Q: What does PBEsol give for tetragonal barium ditelluride (BaTe₂) (I4/mcm) ((001)-plane biaxial strain: +1%)?
A: The calculated bandgap is 0.32 eV.

Task: estimate the HSE06@PBE result for rhombohedral ordered LiCl₀.₅I₀.₅ (R3̄m).
Answer: calculated bandgap 4.27 eV

Task: estimate the PBE+D3(BJ) result for 2H ε-gallium selenide.
Answer: calculated bandgap 0.78 eV
In the lab, GaSe (P-6m2) shows a band gap of 2.03 eV (300 K, quoted from Bube 1960).

Q: What does PBE give for monoclinic Ni₂Pd₂GeSi₃ (Pm) ((010)-plane biaxial strain: -3.6%)?
A: The calculated bandgap is 0.00 eV.

Task: estimate the LAK result for trigonal AlCuRh (P3m1) (pressurized to 9 GPa).
Answer: calculated bandgap 0.00 eV

Task: estimate the PBE+D4 result for a two-dimensional crystal of AlPN₂ (biaxially strained in plane by +1.6%).
Answer: calculated bandgap 1.44 eV

Task: estimate the HSE06@PBE result for rhombohedral HfCaO₂F₂ (R3m) (uniaxially strained by -2.4% along [112̄0]).
Answer: calculated bandgap 7.52 eV

Task: estimate the HSE06@PBE result for a sheet of In8Te2Se5S.
Answer: calculated bandgap 2.27 eV

Q: What does HSE06@PBE give for Li2SbNbO6 (R-3) (+2% uniaxial strain along [11-20], other dimensions held)?
A: The calculated bandgap is 4.63 eV.

Task: estimate the HSE06@PBE result for Ge2N2O (Cmc21) (+1% uniaxial strain along [010]).
Answer: calculated bandgap 4.08 eV

Task: estimate the GW (G0W0@PBE) result for CdI2-type MgI2 (P-3m1) (+2% biaxial strain in the (0001) plane).
Answer: calculated bandgap 5.02 eV

Task: estimate the HSE06 result for a two-dimensional crystal of SnHfS₄ (in the HfSnSe₄ lattice).
Answer: calculated bandgap 1.30 eV